When CdGeAsP (space group I2_12_12_1, no. 24) is calculated with r2SCAN+rVV10, the V/N is 23.5 Å³ per atom. When IrSn15Te16 (space group Im-3m, no. 229) is calculated with r2SCAN+rVV10, the V/N is 30.7 Å³ per atom. Measurements on RbCd(NO2)3 (R3) find a volume of 14.11 Å³/atom (diffraction). When RbCd(NO2)3 (space group R3) is calculated with r2SCAN+rVV10, the V/N is 13.6 Å³ per atom. When Al2MgGe2 (space group P-3m1, no. 164) is calculated with r2SCAN, the V/N is 19.6 Å³ per atom. We ran r2SCAN on ordered Hf0.2Zr0.8C (space group R-3m, no. 166) and found that its V/N is 13.0 Å³ per atom. We ran r2SCAN on Nb5HfB6 (space group C2/m, no. 12) and found that its V/N is 12.5 Å³ per atom. Measurements on Sn4Ni3 (C2/m) find a volume of 17.86 Å³/atom (diffraction). We ran r2SCAN on Sn4Ni3 (space group C2/m, no. 12) and found that its V/N is 17.7 Å³ per atom. We ran r2SCAN+rVV10 on Pd4Se (space group P-42_1c, no. 114) and found that its V/N is 15.6 Å³ per atom. When WAl31Bi16P16 (space group C2) is calculated with r2SCANh, the V/N is 25.4 Å³ per atom. We ran r2SCANh on Lu16O15Se8S (space group Cm, no. 8) and found that its V/N is 16.6 Å³ per atom. When Fe3MnSi4 (space group R3, no. 146) is calculated with r2SCAN, the V/N is 11.1 Å³ per atom. When Al2MgGeN4 (space group I-42m, no. 121) is calculated with HSE06, the V/N is 11.0 Å³ per atom. When AlCd2AgSe2S2 (space group Cm, no. 8) is calculated with r2SCAN+rVV10, the V/N is 24.5 Å³ per atom. We ran r2SCAN on LiMn4N4 (space group I4/m) and found that its V/N is 10.4 Å³ per atom. When AlCo3Y2 (space group R-3m, no. 166) is calculated with r2SCAN, the V/N is 16.8 Å³ per atom. We ran r2SCAN on Nb3Ta2C4F (space group C2/m, no. 12) (no spin) and found that its V/N is 11.8 Å³ per atom. When W13Ta3 (space group Amm2, no. 38) is calculated with r2SCAN, the V/N is 16.2 Å³ per atom. We ran r2SCAN on V16Bi15SbO64 (space group I-4m2, no. 119) and found that its V/N is 14.3 Å³ per atom. When Bi3ScTa12O36 (space group Cm) is calculated with r2SCANh, the V/N is 12.6 Å³ per atom. When Pd8AgCa7Te8O48 (space group P-1, no. 2) is calculated with r2SCANh, the V/N is 12.7 Å³ per atom. We ran r2SCAN on V3SiC (space group Cmcm, no. 63) and found that its V/N is 11.4 Å³ per atom. We ran r2SCAN on scheelite-type samarium arsenate and found that its V/N is 12.3 Å³ per atom. We ran r2SCAN on L12 NiFe3 (space group Pm-3m, no. 221) and found that its V/N is 11.7 Å³ per atom. When FeSn2 (I4/mcm) is measured, the volume is 18.97 Å³/atom (diffraction). When iron distannide (FeSn2) (space group I4/mcm, no. 140) is calculated with r2SCAN, the V/N is 19.2 Å³ per atom. We ran r2SCAN on ScAsSe (space group P4/nmm, no. 129) and found that its V/N is 19.6 Å³ per atom. When Nb2TiSi6 (space group C222, no. 21) is calculated with r2SCAN, the V/N is 14.4 Å³ per atom. When GeSiO4 (space group P3121) is calculated with r2SCAN, the V/N is 13.1 Å³ per atom. When NaMo3Se3 (space group P63/m) is calculated with r2SCAN+rVV10, the V/N is 20.7 Å³ per atom. In the lab, MoMnSr2O6 (P21/c) shows a volume of 12.81 Å³/atom (diffraction). We ran r2SCAN+U on MoMnSr2O6 (space group P2_1/c, no. 14) and found that its V/N is 12.8 Å³ per atom. In the lab, TcV (Pm-3m) shows a volume of 13.84 Å³/atom (diffraction). We ran revTPSS on B2 TcV and found that its V/N is 13.4 Å³ per atom. When lithium monoboride (LiB) (space group R-3m, no. 166) is calculated with r2SCAN+rVV10, the V/N is 11.1 Å³ per atom. In the lab, SnS (Pnma) shows a volume of 24.54 Å³/atom (diffraction). We ran r2SCAN+rVV10 on herzenbergite (tin monosulfide) and found that its V/N is 24.6 Å³ per atom.